Simulation summary

Task: estimate the r2SCAN+U result for monoclinic MnCuO2.
Answer: ΔEf -1.50 eV/atom

Task: estimate the DFT (PBE) result for LaFe4Sb12 (Im-3).
Answer: second-order elastic constant C33 190 GPa, second-order elastic constant C44 46.5 GPa and second-order elastic constant C66 46.5 GPa

Q: What does rev-vdW-DF2 give for gallium monoarsenide?
A: The shear modulus (isotropic average) is 41.1 GPa, the orientation-averaged Young's modulus is 101 GPa, the isotropic Poisson's ratio is 0.233, the second-order elastic constant C11 is 101 GPa, the second-order elastic constant C12 is 44.3 GPa and the second-order elastic constant C13 is 44.3 GPa.
Experimentally, GaAs (F-43m) has a shear modulus of 48.8 GPa (zincblende, isotropic polycrystal average), a Young's modulus of 124 GPa, a Poisson's ratio of 0.244 (isotropic average of measured elastic constants), a C11 of 118.77 GPa (zincblende, single crystal, 298 K, adiabatic) and a C12 of 53.4 GPa (zincblende).

Task: estimate the vdW-DF2 result for olivine lithium nickel phosphate (remark: without LO-TO splitting).
Answer: top zone-centre optical mode 1027 cm-1